Computed values

| Crystal | Symmetry | Case | Functional | ΔHf [eV atom⁻¹] | observed |
|---|---|---|---|---|---|
| K2 O6 Te1 Zr1 | #225 | - | r2SCAN | -2.3 | - |
| Ag2 Ba1 Cl4 | #97 | - | r2SCAN | -1.6 | - |
| Ba1 H1 In1 Si1 | #156 | - | r2SCAN+rVV10 | -0.5 | - |
| HfBeBi | Cmcm | - | r2SCAN+rVV10 | -0.3 | - |
| Ba1 Hf2 Pd2 | #139 | non-spin-polarized | r2SCAN | -0.5 | - |
| Dy1 In1 Ni1 | #189 | - | r2SCAN | -0.6 | - |
| Ba1 O5 Si1 Sr2 | #140 | - | r2SCAN | -3.2 | - |
| Ag1 Ca2 Si2 | #63 | - | r2SCAN | -0.5 | - |
| Mo5 P4 S1 | #38 | - | r2SCAN | -0.6 | - |
| B1 H1 Sc1 | #166 | - | r2SCAN | -0.8 | - |
| alpha-GeSe | Pnma | - | r2SCAN+rVV10 | -0.2 | formation enthalpy -50.3 kJ/mol, or -0.261 eV/atom (298.15 K, fluorine combustion calorimetry) |
| Br1 Cl1 Gd1 I1 | #2 | - | r2SCAN+D4 | -2.1 | - |
| Ca1 Pd6 Tl1 | #51 | - | r2SCAN | -0.4 | - |
| Be1 Pt2 Sc6 | #189 | - | r2SCAN | -0.6 | - |
| GaGeTe | R-3m | - | r2SCAN+rVV10 | -0.3 | - |
| Si2 Ta1 | #139 | - | r2SCAN | -0.4 | Si2 Ta1 (P6222): formation enthalpy -119.3 kJ/mol (298 K) |
| Cu2 I3 Li1 | #36 | - | r2SCAN+rVV10 | -0.6 | - |
| BaGa2Si2 | I4/mmm | - | r2SCAN | -0.3 | - |
| YZrTi2Si2 | P4/nmm | - | r2SCAN | -0.8 | - |
| TaS2 | R-3m | - | rev-vdW-DF2 | -1.1 | TaS2 (P63/mmc): formation enthalpy -354 kJ/mol, or -1.223 eV/atom (powder, Kubaschewski's thermochemical tables) |
| Ba1 O3 Ti1 | #63 | - | r2SCAN+rVV10 | -3.4 | Ba1 O3 Ti1 (P4mm): formation enthalpy -1659.8 kJ/mol (298 K) |
| Cs1 S2 Tm1 | #194 | - | r2SCAN+rVV10 | -2.2 | - |
| Al1 In1 Pd2 | #4 | - | LDA | -0.7 | - |
| As1 Pm1 Rh1 | #109 | - | r2SCAN | -1.2 | - |
| SrAl2GeO6 | P-1 | - | r2SCAN | -2.9 | - |
| K1 Mn1 O4 | #62 | - | r2SCAN+U | -1.4 | formation enthalpy -837.2 kJ/mol (298.15 K) |
| Cs6Al4O9 | R-3m | - | PBE | -2.2 | - |
| Mn1 P1 Rh1 | #189 | - | r2SCAN | -0.7 | - |
| antifluorite Na2O | - | - | PBEsol | -1.2 | formation enthalpy -414.22 kJ/mol, or -1.431 eV/atom (298.15 K) |
| C1 K1 N3 Si1 | #29 | - | r2SCAN | -0.7 | - |
| F6 Na1 Rb1 Th1 | #147 | - | r2SCAN | -3.9 | - |
| Ga11 Re10 Si9 | #3 | - | r2SCAN | -0.3 | - |